DFT results

crystal	space group	system	functional	calculated band gap [eV]	measured
CuLiNaPS4	I-4	-1.6% biaxial strain in the (001) plane	HISS	3.75	-
CsRbSn2O3	R-3m	at 3 GPa	LDA	0.51	-
Mg2CdZn3Se6	P3m1	-	HSE06	0.73	-
MgGeN2	R3m	+1% biaxial strain in the (10-10) plane	N12-SX	1.60	MgGeN2 (Pna21): band gap = 4.28 eV (film, optical transmittance)
AlNi2Si	Fm-3m	on the lattice of Ru2AlSi	TM	0.00	-
Al2AgTe3I	Cm	-	SCAN0	2.91	-
NbTl2CsTe4	I-42m	-	AM05	1.54	-
Ag4Ti3Zr	P4mm	-	HSE06	0.00	-
ZnHg2Cd2Se5	Cm	-1.5% biaxial strain in the (001) plane	r²SCAN+SOC	0.27	-
Ba2B2S5	P1	-	HSE06	3.68	-
GaIn3P3Sb	R3m	+3% uniaxial strain along [1-100]	LDA	0.00	-
D019 InNi3	-	+1.5% biaxial strain in the (11-20) plane	N12	0.00	unstrained InNi3 (P63/mmc): band gap = 0 eV (a metal, no gap)
Zn2Zr7HfMg2	I4mm	-	HSE06	0.00	-
AgZnMgSrSi2	Cm	-	rev-vdW-DF2	0.00	-
LaNiSn	P63/mmc	-	HSE06	0.00	LaNiSn (Pnma): band gap = 0 eV (a metal, no gap)
AlN	F-43m	+1.2% shear strain between [001] and [110]	AM05	3.14	unstrained AlN (zincblende, F-43m): band gap = 5.34 eV
Ga2B2AsP3	Pm	-	r²SCAN	0.68	-
SnInNb4Hf4	Cmmm	-	HSE12s	0.00	-
NbLaSe4	I4_1/a	-	GGA-PBEsol	0.73	-
Pd2MgSb	Immm	-	r²SCAN	0.00	-
NH4At	Imm2	-1% biaxial strain in the (001) plane	LDA+SOC	1.99	-
Sr6Bi3IBr2	C2/m	+4.5% biaxial strain in the (001) plane	DD-RSH-CAM	1.70	-
r-BN	-	at 4.5 GPa	HSE06	5.17	BN (3-layer polytype, R3m) at ambient pressure: optical gap = 5.95 eV (8 K, micro-photoluminescence)
Zn4CdSeTe4	R3m	-	HISS+SOC	1.30	-